InS (space group C2/m, monoclinic), +1% isotropic strain within the (010) plane / LDA (remark: without LO-TO splitting) / highest Γ-point phonon frequency 292 cm^-1; vs observed: unstrained InS (Pnnm): highest zone-centre phonon 317.6 cm⁻¹ (single crystal, 300 K, Raman scattering)
HfPtSi (space group F-43m, cubic) / PBEsol (remark: without LO-TO splitting) / highest Γ-point phonon frequency 264 cm^-1
Cs3BiSbI9 (space group P3m1, trigonal) / PET-OMat-S (machine-learned potential) (remark: without LO-TO splitting) / highest Γ-point phonon frequency 150 cm^-1
YScIr4 (space group F-43m, cubic) / PET-OMat-S (machine-learned potential) (remark: without LO-TO splitting) / highest Γ-point phonon frequency 233 cm^-1
PtAl2 (space group I4/mmm) / r2SCAN (remark: without LO-TO splitting) / highest Γ-point phonon frequency 442 cm^-1
B2 RuAl (space group Pm-3m, cubic), +1.2% isotropic strain within the (001) plane / revTPSS (remark: without LO-TO splitting) / highest Γ-point phonon frequency 321 cm^-1
Sn2Ge3SiN8 (space group Cm, monoclinic) / PET-OMAD-S (machine-learned potential) (remark: without LO-TO splitting) / highest Γ-point phonon frequency 862 cm^-1
GaAl2NAs2 (space group P3m1, trigonal) / PBE (remark: without LO-TO splitting) / highest Γ-point phonon frequency 542 cm^-1
SrSn2 (space group P6/mmm) / LDA (remark: without LO-TO splitting) / highest Γ-point phonon frequency 154 cm^-1
zincblende GaN / PBEsol (remark: without LO-TO splitting) / highest Γ-point phonon frequency 533 cm^-1; vs observed: highest zone-centre phonon 552 cm⁻¹
CaGaGeH (space group P3m1, trigonal), +1% isotropic strain within the (0001) plane / PET-OMAD-S (machine-learned potential) (remark: without LO-TO splitting) / highest Γ-point phonon frequency 1185 cm^-1
In3GaSe3S (space group P3m1, trigonal), +2.4% isotropic strain within the (0001) plane / PET-OMat-S+D3(BJ) (machine-learned potential) (remark: without LO-TO splitting) / highest Γ-point phonon frequency 260 cm^-1